When unstrained FeCo (Pm-3m) is measured, the saturation moment per atom is 2.42 μB (ordered alloy). According to GGA-PBE, FeCo (Pm-3m, No. 221) (same cell size and shape as TiCo) has a net magnetic moment μ of 2.4 Bohr magnetons per atom.
At the HSE06@PBE level, Ba2AlTaO6 (P4/mmm) (+2% biaxial strain in the (001) plane, other dimensions held) shows a calculated band gap of 2.8 eV.
According to GGA-PBE, Li<sub>2</sub>SnMoO<sub>6</sub> (R3, No. 146) has a directionally averaged hole effective mass (harmonic mean) of 1.725 m_0.
According to DFT-LDA, Na<sub>3</sub>LiZn<sub>2</sub>S<sub>4</sub> (Imm2, No. 44) (remark: doubtful) has a directionally averaged hole effective mass (harmonic mean) of 1.087 m_0.
According to GGA-PBE, CrMn<sub>22</sub>B<sub>3</sub>C<sub>3</sub> (R3m, No. 160) has a lattice parameter along the a axis of 7.378 Å and a c lattice constant of 18.06 Å.
At the HSE06@PBE level, defect chalcopyrite ZnGa2S4 (I-4) (-2% biaxial strain in the (001) plane) shows a calculated lowest direct band-gap energy E<sub>dir</sub> of 3.503 eV.
At the PET-MAD-S 1.6+D3(BJ) (machine-learned potential) level, In<sub>2</sub>GaAlAs<sub>4</sub> (Pmm2, No. 25) shows a Hill-averaged shear modulus G<sub>H</sub> of 31.77 GPa, a modulus of elasticity (Hill average) of 81.51 GPa, a Hill-averaged Poisson ratio of 0.283, an empirical-model Hv of 4.797 GPa, a polycrystalline longitudinal sound velocity of 4.506 km s⁻¹ and an aggregate shear-wave velocity V<sub>S</sub> of 2.479 km s⁻¹.
According to GGA-PBEsol, an ultrathin sheet of MgC<sub>12</sub> has a calculated band gap of 0.0 eV.
According to MACE-MPA-0 (machine-learned potential), Pt<sub>4</sub>S<sub>7</sub>Te (R3m, No. 160) has a Hill-averaged shear modulus G<sub>H</sub> of 20.99 GPa, a modulus of elasticity (Hill average) of 55.69 GPa, an elastic stiffness c11 of 80.41 GPa, an elastic stiffness c12 of 37.90 GPa, an elastic stiffness c13 of 37.90 GPa and an elastic stiffness c33 of 95.88 GPa.
At the PET-OMat-S (machine-learned potential) level, KLi<sub>6</sub>Sc (R-3m, No. 166) shows a softest optical mode frequency at q = 0 (negative if unstable) of 65.45 cm⁻¹.
Experimentally, NaVS2 (R3m) has a volume of 16.98 Å³/atom (diffraction). According to PET-OMat-S (machine-learned potential), O3-NaVS<sub>2</sub> (remark: not the ground state) has an average volume per atom of 18 Å³/atom.
At the GGA-PBEsol level, Cd<sub>2</sub>Al<sub>3</sub>GaS<sub>8</sub> (C2, No. 5) shows an electron effective mass m* of 0.25 m_0.
According to GGA-PBEsol, TaNb<sub>2</sub>P<sub>3</sub> (I4/mmm, No. 139) has an electronic density of states near the Fermi level (within about 0.2 eV) of 0.767 states/eV per atom.
According to DFT-LDA, iron monophosphide (F-43m, No. 216) has an electronic density of states near the Fermi level (within about 0.2 eV) of 0.663 states/eV per atom and a mean Fermi speed of 4.065 10⁵ m/s.
According to r²SCANh, an ultrathin sheet of Ti<sub>2</sub>Se<sub>3</sub>S<sub>3</sub> (same cell size and shape as Hf<sub>2</sub>Se<sub>3</sub>S<sub>3</sub>) (remark: doubtful: the step to a band edge, which was taken from another method's bands, may not hold here) has a conduction band minimum below the vacuum level of 4.8 eV.
At the rev-vdW-DF2 level, CrCo<sub>3</sub>Tl<sub>2</sub>Se<sub>4</sub> (P-4m2, No. 115) (sheared by +2.4% between the [110] and [001] axes) (remark: doubtful) shows a mean NN distance of 2.539 Å, a shortest Se nearest-neighbour distance of 2.338 Å and a d<sub>max</sub> from Se to its first coordination shell of 2.393 Å.
According to PBE+D3(BJ), WMoSe<sub>4</sub> (P-6m2, No. 187) (under biaxial strain of +1.6% in the (0001) plane) (remark: doubtful) has a mean electronic dielectric constant ε<sub>∞</sub> of 13.88 and an orientationally averaged refractive index in the long-wavelength limit of 3.726.
As measured, LaAlO3 (perovskite) has a band gap of 5.6 eV (d-state bandgap). According to DFT-LDA, lanthanum aluminate (Imma, No. 74) has a calculated band gap of 3.7 eV.
At the PET-MAD-S 1.6 (machine-learned potential) level, MgAgCu (Imma) shows a ΔH<sub>f</sub> of -0.1 eV per atom.
At the GGA-PBEsol level, SrZn2Ag (P4/mmm) shows an average volume per atom of 21 Å³/atom.
According to SevenNet-l3i5 (machine-learned potential), Ta2V2TiC5 (I4/mmm) has an elastic stiffness c44 of 117.7 GPa, a Hill-averaged Poisson ratio of 0.273, a polycrystalline longitudinal sound velocity of 7.579 km s⁻¹, an aggregate shear-wave velocity V<sub>S</sub> of 4.233 km s⁻¹ and a Θ<sub>D</sub> (elastic) of 644.9 K.
At the SevenNet-l3i5 (machine-learned potential) level, an ultrathin sheet of VSn<sub>2</sub>S<sub>6</sub> (both in-plane lattice constants changed by +1%) shows an elastic strain energy of 1.820 meV atom⁻¹ and a mean in-plane stress (σ<sub>xx</sub> + σ<sub>yy</sub>)/2 (negative in compression) of 0.758 N/m.
According to GGA-PBEsol, Ga<sub>3</sub>P<sub>2</sub>As (P3m1, No. 156) has an average volume per atom of 21 Å³/atom.
According to DFT-LDA, CoNi2Cu (C2/m) (-1% biaxial strain in the (001) plane) has a net magnetic moment μ of 0.7 Bohr magnetons per atom.